CaZn (space group Pm-3m) / DFT (LDA) / atomic volume 22.2 Å3/atom
Th2Se5 (space group Pbcn) / DFT (r2SCAN) / atomic volume 24.7 Å3/atom; vs experimental value: volume = 24.07 Å³/atom (diffraction)
AgGaGeSe4 (space group I-4) / DFT (r2SCAN) / formation energy from the elements -0.45 eV atom⁻¹
NaBaSb6 (space group Fm-3m), wavelength: 633, thickness: 10 / PBEsol, for the best-conducting or the mean polarisation / lowest plasmon energy for the electric field along the most conductive direction or averaged over directions 14.27 eV
Be7SiN6 (space group P31m), NM calculation / DFT (r2SCAN) / formation energy from the elements -1.23 eV atom⁻¹
cotunnite-type SnCl2 / time-dependent LDA / energy of the dominant peak in the electron energy-loss spectrum from time-dependent DFT 17.1 eV
CsLiBrCl (space group P4/nmm) / PBEsol, quasi-harmonic to first order / average linear thermal expansion coefficient at 300 K (PBEsol) 48.7 ×10⁻⁶ K⁻¹ / average Grüneisen parameter at 300 K (PBEsol) 1.90 / isochoric thermal pressure coefficient at 300 K calculated with the PBEsol functional 2.47 MPa/K
SbSeI (space group P3m1) / DFT (r2SCAN) (remark: without LO-TO splitting) / highest optical phonon frequency at Γ 196 cm⁻¹; vs experimental value: SbSeI (Pnma): highest zone-centre phonon = 207 cm⁻¹ (film, Raman)
Bi3ScO6 (space group R-3) / DFT (r2SCAN) / formation energy from the elements -1.87 eV atom⁻¹
YCuSb2 (space group P4/nmm), element: Sb / a learned potential, harmonic, on a structure that the potential relaxed and DFT didn't / wavenumber of the lowest-lying q = 0 optical phonon computed with an ML potential (negative for an unstable mode) 49 cm⁻¹ / maximum phonon frequency at Γ from a machine-learned interatomic potential (no NAC) 185 cm⁻¹ / minimum phonon frequency over cell-doubling q-points with a machine-learned interatomic potential (negative values denote imaginary frequencies) 32 cm⁻¹ / frequency of the most unstable phonon mode with a machine-learned interatomic potential (negative, or 0 if all modes are stable) 0 cm⁻¹ / highest phonon frequency from a machine-learned interatomic potential 191 cm⁻¹ / mean phonon frequency ⟨ω⟩ (MLIP) 124 cm⁻¹
LaNi (space group Cmcm), element: Ni / DFT (r2SCAN) / average Ni 2p3/2 screening shift -0.12 eV
SrAl2As2 (space group R-3m) / DFT (r2SCAN) / formation energy from the elements -0.82 eV atom⁻¹
K2CrAs (space group Cmcm) / r2SCAN+rVV10 / CBM effective mass 1.93 m_e
CsNO2 (space group Amm2) / r2SCAN+rVV10 / formation energy from the elements -1.03 eV atom⁻¹; vs experimental value: CsNO2 (Pm-3m): formation enthalpy = -85 kcal/mol (298 K)
CaAg5P (space group P4/nmm) / DFT (r2SCAN) / atomic volume 18.7 Å3/atom
CuZn4PS3 (space group P3m1) / hybrid DFT (HSE06) / computed minimum direct band gap 0.80 eV / crystal density 4.40 g/cm^3 / energy relative to competing phases 26 meV/atom